Calculated properties

1. Be(OH)2 [P212121]: hybrid DFT (HSE06) calculated band gap 7.49 eV
2. rhombohedral aluminum carbide [No. 166]: hybrid DFT (HSE06) calculated band gap 2.16 eV; vs measured: band gap = 3.0 eV (approximate value)
3. In2AlN3 [No. 36]: hybrid DFT (HSE06) calculated band gap 2.06 eV
4. Sr2SeS [No. 166]: hybrid DFT (HSE06) calculated band gap 3.19 eV
5. chalcopyrite BeSiP2: DD-r2SCANH calculated band gap 2.00 eV
6. FeIrO4 [No. 65]: hybrid DFT (HSE06) calculated band gap 0.57 eV
7. Ba2IrO5 [Pnma]: hybrid DFT (HSE06) calculated band gap 2.01 eV
8. β-aluminum titanate: DFT (r2SCAN) calculated band gap 3.47 eV
9. rocksalt rubidium fluoride [No. 225]: r2SCAN0 calculated band gap 8.83 eV; vs measured: band gap = 10.5 eV (rocksalt, 80 K, direct, Γ15(3/2)-Γ1 interband threshold, optical absorption)
10. KNdO2 [No. 166]: an optimally tuned hybrid (remark: 4f levels left out) calculated band gap 6.04 eV
11. orthorhombic magnesium germanium nitride: DD-RSH-CAM with spin-orbit coupling calculated band gap 4.82 eV; vs measured: MgGeN2 (Pna21): band gap = 4.28 eV (film, optical transmittance)
12. BaSn3O4 [No. 190]: TASK calculated band gap 2.98 eV
13. MgZn2P2 [No. 137]: hybrid DFT (HSE06) calculated band gap 1.92 eV
14. Sr4SnN4 [P21/c]: DD-r2SCANH with spin-orbit coupling calculated band gap 2.08 eV
15. BaSrO2 [No. 166]: HSEsol calculated band gap 3.85 eV
16. AgIn3Sb2Te2 [No. 115]: HSEsol calculated band gap 0.45 eV